fct iron platinum, at a pressure of 5 GPa; PBE; volume 13.7 Å³ per atom [experiment: FePt (P4/mmm) at ambient pressure: volume 13.70 Å³/atom (diffraction)]
Cr3SnP [P-421m]; MACE-MPA-0 (machine-learned potential); volume 15.4 Å³ per atom
rock-salt GaN [Fm-3m], -4.5% biaxial strain in the (001) plane; LDA; volume 8.9 Å³ per atom [experiment: unstrained GaN (P63mc): volume 11.52 Å³/atom (diffraction)]
EuAl4 [I4/mmm]; PET-OMat-S (machine-learned potential); volume 21.3 Å³ per atom
molybdenum(VI) oxide [Cmcm], (010) plane strained biaxially by +2%; rev-vdW-DF2; volume 12.9 Å³ per atom [experiment: unstrained MoO3 (Pnma): volume 12.68 Å³/atom (293 K, diffraction)]
ordered Hf0.25Zr0.75O2 [P-4m2], ε_[001] = +2.4%, uniaxial; PET-OMat-S (machine-learned potential); volume 11.7 Å³ per atom
Na2H8AsPO10 [Pm], at a pressure of 3 GPa; PBEsol; volume 9.2 Å³ per atom
SnGeSi2O8 [Imm2]; SevenNet-0 (machine-learned potential); volume 9.6 Å³ per atom
TaMoS4 [P-3m1], +1.6% biaxial strain in the (10-10) plane; PBE+D3(BJ); volume 18.5 Å³ per atom
zirconium mononitride [P63/mmc], input structure in space group P-3m1; PBE; volume 12.3 Å³ per atom [experiment: ZrN (Fm-3m): volume 11.99 Å³/atom (diffraction)]
Nb3PtSi4 [Pm]; PBEsol; volume 15.1 Å³ per atom
Na2MgSn [P63/mmc], ε_[0001] = -1%, uniaxial; MACE-MPA-0+D3(BJ) (machine-learned potential); volume 25.8 Å³ per atom [experiment: unstrained Na2MgSn (P63/mmc): volume 27.85 Å³/atom (293 K, diffraction)]
NbWSe3Te [P3m1], (0001) plane strained biaxially by +1%; rev-vdW-DF2; volume 22.7 Å³ per atom
ZrVMnOs [F-43m]; PET-OMat-S (machine-learned potential); volume 14.9 Å³ per atom
ordered Ge0.5Si0.5O2 [P21/c], ε_[001] = -0.75%, uniaxial; PET-OMAD-S (machine-learned potential); volume 8.6 Å³ per atom
NbP [P-6m2]; AM05; volume 15.5 Å³ per atom